Calculated properties

[r2SCAN] titanium niobium nickel silicide (TiNb₂NiSi₄) (Pm): enthalpy of formation = -0.48 eV atom⁻¹
[PBEsol] hexagonal cadmium(II) telluride: average volume per atom = 34.2 Å³/atom [observed: CdTe (F-43m): volume 34.01 Å³/atom (diffraction)]
[r2SCAN] silver tin thallium sulfide (AgSnTlS₃) (Cmcm): d_max from Sn to its first coordination shell = 3.026 angstrom
[PBEsol] Zr3O (R32): average volume per atom = 17.4 Å³/atom [observed: Zr3O (R-3c): volume 17.83 Å³/atom (diffraction)]
[SCAN0] Ga₈P₇As (Fmm2): computed VBM–CBM gap = 2.96 eV
[HSE06] sodium lithium actinium phosphide (NaLi₂AcP₂) (P-3m1), under uniaxial strain of -0.8% in the [0001] direction: mean transverse strain ε_trans = 0.158 %
[r2SCAN] TiNiO3 (R3c) (remark: not the ground state): enthalpy of formation = -2.51 eV atom⁻¹ [observed: TiNiO3 (R-3): formation enthalpy -1202.4 kJ/mol (298 K)]
[HSE06+D3] Sn₃SiS₄Se₄ (P2/m): computed VBM–CBM gap = 1.44 eV